DFT results

Calculations on substitutional antimony on the phosphorus site in monoclinic BaSiP₂O₈ in C2/m (1 of 8 replaced) with TPSSh yield a calculated widest gap in the density of states around EF of 4.941 eV and a calculated occupied-unoccupied gap of 4.941 eV.

Calculations on CdZn5S5Te in P3m1 with hybrid DFT (HSE06) yield a calculated widest gap in the density of states around EF of 1.040 eV and a calculated occupied-unoccupied gap of 1.040 eV.

Calculations on substitutional antimony on the sulfur site (next to 2 Te and 1 Zr) in a sheet of ZrTeS₄ (1 of 48 replaced) with DFT-LDA (remark: doubtful: the cells may differ in a second way, such as a distortion that only some of them made, so their differences needn't come from the stated change) yield a calculated widest gap in the density of states around EF of 0.962 eV and a calculated occupied-unoccupied gap of 0.114 eV.

Calculations on orthorhombic hafnium zirconium oxide Hf₃ZrO₈ in Amm2 with evGW0@r2SCAN yield a calculated widest gap in the density of states around EF of 6.418 eV and a calculated occupied-unoccupied gap of 6.418 eV.

With hybrid DFT (HSE06), we obtain for substitutional rhenium on the zinc site in wurtzite ZnS (1 of 24 replaced) a calculated widest gap in the density of states around EF of 1.440 eV, a calculated occupied-unoccupied gap of 1.086 eV, a total spin magnetic moment of the cell of 1 μ_B and a highest spin moment of any atom of 0.647 μ_B. In the lab, undoped ZnS (2H, P63mc) shows a band gap of 3.91 eV (2 K, gap at Gamma).

With hybrid DFT (HSE06), we obtain for CsBi2Br7 in P-1 a calculated widest gap in the density of states around EF of 3.841 eV and a calculated occupied-unoccupied gap of 3.841 eV.

Calculations on a neutral lead vacancy in tetragonal strontium lead telluride Sr₃PbTe₄ in P4/mmm (32 atoms per supercell) with DFT (r2SCAN) yield a calculated widest gap in the density of states around EF of 1.601 eV and a calculated occupied-unoccupied gap of 0.099 eV.

With DFT (PBEsol), we obtain for ScNiF5 in C2/c (remark: not the ground state; doubtful) a calculated widest gap in the density of states around EF of 1.701 eV.

Calculations on substitutional beryllium on the cadmium site in stannite SnCdCu₂S₄ (1 of 4 replaced) with hybrid DFT (HSE06) (remark: doubtful) yield a calculated widest gap in the density of states around EF of 1.072 eV. Experiment gives undoped SnCdCu2S4 (tetragonal, I-42m) a band gap of 1.4 eV.

Calculations on P substituting for Ga in zinc-blende GaAs in F-43m (1 in 16) with DSH (remark: doubtful) yield a calculated widest gap in the density of states around EF of 0.664 eV. As measured, undoped GaAs (F-43m) has a band gap of 1.42 eV (298 K, direct).

With hybrid DFT (HSE06), we obtain for substitutional aluminum on the carbon site in trigonal PtK₂C₆N₆ in P3̄1m (1 of 18 replaced) a calculated widest gap in the density of states around EF of 2.889 eV, a calculated occupied-unoccupied gap of 2.889 eV, a total spin magnetic moment of the cell of 1 μ_B and a highest spin moment of any atom of 0.660 μ_B.

Calculations on tetragonal rubidium copper oxide RbCuO in I4/mmm with DFT-LDA yield a calculated widest gap in the density of states around EF of 1.037 eV and a calculated occupied-unoccupied gap of 1.037 eV.

With hybrid DFT (HSE06), we obtain for substitutional nickel on the aluminum site in 2H-AlN (1 of 36 replaced) a calculated widest gap in the density of states around EF of 2.833 eV, a calculated occupied-unoccupied gap of 2.833 eV, a total spin magnetic moment of the cell of 3 μ_B and a highest spin moment of any atom of 1.902 μ_B. When undoped AlN (2H, P63mc) is measured, the band gap is 6.2 eV (direct).

With HLE16, we obtain for a neutral Ga-on-Ag antisite in Ag2InGaTe4 in I-42m (32-atom cell) a calculated widest gap in the density of states around EF of 0.292 eV and a calculated occupied-unoccupied gap of 0.000 eV. In experiments on AgGa0.5In0.5Te2 (alloy, I-42d), the band gap is 1.14 eV (film, optical absorption).

With hybrid DFT (HSE06), we obtain for Si substituting for Bi in BiCrO3 in Pnma (1 in 8) (remark: not the ground state) a calculated widest gap in the density of states around EF of 1.337 eV, a calculated occupied-unoccupied gap of 1.337 eV, a total spin magnetic moment of the cell of 23 μ_B and a highest spin moment of any atom of 2.563 μ_B. In experiments on undoped BiCrO3 (C2/c), the band gap is 2.7 eV (approximate value).

Calculations on orthorhombic magnesium vanadium oxide Mg₃VO₄ in Cmmm with hybrid DFT (HSE06) yield a calculated widest gap in the density of states around EF of 3.201 eV, a calculated occupied-unoccupied gap of 3.201 eV and a highest spin moment of any atom of 2.357 μ_B.

Calculations on a neutral hydrogen vacancy (1-fold site) in monoclinic Sr₂H₃B₅O₁₁ in C2 (42 atoms per supercell) with HSEsol yield a calculated widest gap in the density of states around EF of 3.626 eV, a calculated occupied-unoccupied gap of 3.626 eV, a total spin magnetic moment of the cell of 1 μ_B and a highest spin moment of any atom of 0.748 μ_B.

Calculations on rhombohedral potassium yttrium indium chloride KYIn₂Cl₆ in R3 with SOGGA11-X yield a calculated widest gap in the density of states around EF of 6.060 eV and a calculated occupied-unoccupied gap of 6.060 eV.

Calculations on substitutional fluorine on the oxygen site (site 2 of 7) in triclinic CdBaP₂O₇ in P1̄ (1 of 28 replaced) with DFT (r2SCAN) yield a calculated widest gap in the density of states around EF of 2.827 eV and a calculated occupied-unoccupied gap of 0.561 eV.

Calculations on a neutral aluminum vacancy (site 4 of 4) in orthorhombic indium gallium aluminum nitride InGa₂Al₅N₈ in Pmm2 (32 atoms per supercell) with hybrid DFT (HSE06) yield a calculated widest gap in the density of states around EF of 2.667 eV and a calculated occupied-unoccupied gap of 0.000 eV.

Calculations on CoCr2O4 in I41/amd with r2SCANh yield a calculated widest gap in the density of states around EF of 3.014 eV, a calculated occupied-unoccupied gap of 3.014 eV and a highest spin moment of any atom of 2.873 μ_B. As measured, CoCr2O4 (Fd-3m) has a band gap of 2.5 eV (single crystal, 10 K, optical conductivity onset from reflectivity).

Calculations on substitutional beryllium on the gallium site in zinc-blende GaSb in F4̄3m (1 of 16 replaced) with hybrid DFT (HSE06) yield a calculated widest gap in the density of states around EF of 0.932 eV and a calculated occupied-unoccupied gap of 0.000 eV. Experiment gives undoped GaSb (zinc blende, F-43m) a band gap of 0.81 eV (0 K, temperature-dependent photoluminescence).

With DFT (PBEsol), we obtain for trigonal copper gallium aluminum oxide Cu₄Ga₃AlO₈ in P3̄m1 a calculated widest gap in the density of states around EF of 1.107 eV and a calculated occupied-unoccupied gap of 1.107 eV.

With MN15, we obtain for orthorhombic copper bismuth oxide CuBiO₂ in Immm a calculated widest gap in the density of states around EF of 3.438 eV and a calculated occupied-unoccupied gap of 3.438 eV.